First-principles data

Compound & Space group & Method & Result & experiment \\
\hline
Pb2MgO2Cl2 & I4/mmm & DFT-HSE06 & magnetic moment per atom 0.00 μB/atom & - \\
In$_{2}$CdRbP$_{3}$ & No. 156 & DFT-r2SCAN & volumetric mass density 4.55 g/cm³; ΔE vs. competing phases 12 meV/atom; atomization energy per atom 2.80 eV/atom & - \\
cesium tribromogermanate (CsGeBr$_{3}$) & No. 31 & DFT-HSE06 & theoretical energy gap 4.19 eV & - \\
Au$_{2}$CsAs & No. 74 & DFT-HSE06 & theoretical direct band gap 2.05 eV & - \\
P$_{4}$O$_{3}$S$_{6}$ & No. 11 & r²SCAN+D4 & magnetic moment per atom 0.00 μB/atom & - \\
rock-salt rubidium hydride & - & r²SCAN+rVV10 & average volume per atom 26.3 Å³ per atom & volume = 27.50 Å³/atom (diffraction) \\
Sc$_{3}$SbS$_{6}$ & No. 146 & r²SCAN+rVV10 & magnetic moment per atom 0.00 μB/atom & - \\
NiLiN & No. 14 & a learned potential, on slabs that it relaxed and DFT didn't & average surface energy of the equilibrium crystal shape from slabs relaxed with a machine-learned potential rather than DFT 1.23 J m⁻²; relative area of the predominant {hkl} family on the equilibrium crystal shape (ECS), from MLIP-optimized slabs without DFT reoptimization 19 %; flatness of the equilibrium crystal shape from slabs relaxed with a machine-learning potential rather than DFT 1.24; Wulff shape elongation (MLIP-relaxed slabs, no DFT relaxation) 1.06; Wulff shape sphericity (MLIP-relaxed slabs, no DFT relaxation) 0.94 & - \\